First-principles data

Calculations on Ca2Ga2S5 in P-3m1 with HSE06+D3 (remark: without LO-TO splitting) yield a highest zone-center phonon frequency of 480 cm⁻¹.
With GGA-PBEsol, we obtain for tetragonal BaO2 (under uniaxial strain of -0.75% in the [001] direction) (remark: without LO-TO splitting) a highest zone-center phonon frequency of 923 cm⁻¹. Experiment gives unstrained BaO2 (I4/mmm) a highest zone-centre phonon of 843 cm⁻¹ (powder, Raman).
With r²SCAN+D3(BJ), we obtain for LiAuAl2S4 in I-4 (remark: without LO-TO splitting) a highest zone-center phonon frequency of 457 cm⁻¹.
Calculations on TaWMo2S8 in P3m1 (+1.5% biaxial strain in the (0001) plane) with rVV10 (remark: without LO-TO splitting) yield a highest zone-center phonon frequency of 426 cm⁻¹.
With PET-OMat-S (machine-learned potential), we obtain for Ce3Tl3Se2STe3 in Cm (remark: without LO-TO splitting) a highest zone-center phonon frequency of 189 cm⁻¹.
With CHGNet 0.3.0+D3(BJ) (machine-learned potential), we obtain for SC16 GaAs in Pa-3 (under biaxial strain of +1.5% in the (111) plane) (remark: without LO-TO splitting) a highest zone-center phonon frequency of 184 cm⁻¹. As measured, unstrained GaAs (F-43m) has a highest zone-centre phonon of 268.2 cm⁻¹ (far-infrared ellipsometry).
With GGA-PBEsol, we obtain for LuY2N3 in Imm2 (remark: without LO-TO splitting) a highest zone-center phonon frequency of 552 cm⁻¹.
Calculations on In3Al2NSb4 in R3m with r²SCAN (remark: without LO-TO splitting) yield a highest zone-center phonon frequency of 697 cm⁻¹.
With GGA-PBEsol, we obtain for Zn3SiAl in P6_3mc (remark: without LO-TO splitting) a highest zone-center phonon frequency of 264 cm⁻¹.
With GGA-PBEsol, we obtain for Cu3O in P-31m (remark: without LO-TO splitting) a highest zone-center phonon frequency of 428 cm⁻¹.
With HSE, we obtain for Sc2RuNi in P4/mmm (pressurized to 20 GPa) (remark: without LO-TO splitting) a highest zone-center phonon frequency of 375 cm⁻¹.
Calculations on MoCo2 in Immm (under biaxial strain of +2% in the (001) plane) with GGA-PBEsol (remark: without LO-TO splitting) yield a highest zone-center phonon frequency of 240 cm⁻¹.